Simulation summary

At the r²SCAN+SOC level, the tantalum calcium nitride Ta3CaN in Cmcm shows an electronic density of states near the Fermi level (within about 0.2 eV) of 0.523 states/eV per atom.
At the MGGAC level, Pu4As3P in Pm-3m (+1.5% (001) biaxial strain, out-of-plane dimension fixed) shows an electronic density of states near the Fermi level (within about 0.2 eV) of 1.048 states/eV per atom, a spin polarization ratio near the Fermi energy of 86.38 % and a largest atomic spin magnetic moment of 4.919 μB.
At the GGA-PBEsol level, the cobalt rhodium arsenide CoRhAs2 in Pmc21 shows an electronic density of states near the Fermi level (within about 0.2 eV) of 0.496 states/eV per atom, a Hill-averaged shear modulus GH of 78.03 GPa, a Young's modulus (Voigt–Reuss–Hill average) of 204.6 GPa, a ΔE (vs. P21/m phase) of 2.07 meV atom⁻¹, a Poisson's ratio (Hill) of 0.311 and an aggregate compressional wave velocity VP of 5.561 km/s.
According to r²SCAN, the rhodium palladium arsenide RhPdAs in P-62m (under uniaxial strain of -1% in the [0001] direction) has an electronic density of states near the Fermi level (within about 0.2 eV) of 0.267 states/eV per atom, a strain energy per atom of 0.641 meV atom⁻¹ and a uniaxial tensile stress (negative in compression) of -1.202 GPa.
At the GGA-PBEsol level, Ti4Ge2SnPb in P2/m shows an electronic density of states near the Fermi level (within about 0.2 eV) of 0.648 states/eV per atom, a Hill-averaged shear modulus GH of 30.85 GPa, a Young's modulus (Voigt–Reuss–Hill average) of 83.88 GPa, a Poisson's ratio (Hill) of 0.359, an aggregate compressional wave velocity VP of 4.408 km/s and a transverse elastic wave velocity in the polycrystal of 2.065 km/s.
According to GGA-PBEsol, BaIrPb intermetallic in P4/nmm (P = 4 GPa) has an electronic density of states near the Fermi level (within about 0.2 eV) of 0.690 states/eV per atom.
At the optB86b-vdW level, A15 V3Ge shows an electronic density of states near the Fermi level (within about 0.2 eV) of 1.582 states/eV per atom.
At the r²SCAN+rVV10 level, MoRu3Ni2 intermetallic in Amm2 (under uniaxial strain of -2% in the [100] direction) shows an electronic density of states near the Fermi level (within about 0.2 eV) of 0.972 states/eV per atom, a strain energy per atom of 7.066 meV atom⁻¹ and a uniaxial tensile stress (negative in compression) of -8.713 GPa.
At the GGA-PBEsol level, the barium aluminum oxide BaAlO3 in Pm-3m shows an electronic density of states near the Fermi level (within about 0.2 eV) of 0.971 states/eV per atom, a Hill-averaged shear modulus GH of 65.37 GPa, a Young's modulus (Voigt–Reuss–Hill average) of 171.4 GPa, a stiffness matrix element C11 of 225.4 GPa, a stiffness matrix element C12 of 114.3 GPa and a stiffness matrix element C44 of 72.87 GPa.
At the optPBE-vdW level, RuCo2AlC in P4/mmm shows an electronic density of states near the Fermi level (within about 0.2 eV) of 0.517 states/eV per atom, a spin polarization ratio near the Fermi energy of -20.37 %, a largest atomic spin magnetic moment of 0.490 μB, a magnetocrystalline anisotropy energy (positive for an easy axis) of -0.007 meV atom⁻¹, a MAE per unit volume (positive for easy-axis anisotropy) of -0.103 MJ/m³ and an atomic orbital magnetic moment (most magnetic element) of -0.004 μB.
At the WC level, the lead iron tantalum oxide Pb2FeTaO6 in P4/mmm (remark: not the ground state) shows an electronic density of states near the Fermi level (within about 0.2 eV) of 0.276 states/eV per atom, a spin polarization ratio near the Fermi energy of -49.69 % and a largest atomic spin magnetic moment of 3.165 μB. Measurements on Pb2FeTaO6 (alloy, R3m) find an ordered moment of 3.08 μB (for Fe, 10 K, neutron powder diffraction).
According to rSCAN, Co5Ru4 in I4/mmm (on the lattice of Co5Pt4) has an electronic density of states near the Fermi level (within about 0.2 eV) of 0.893 states/eV per atom, a spin polarization ratio near the Fermi energy of -19.02 % and a largest atomic spin magnetic moment of 2.007 μB.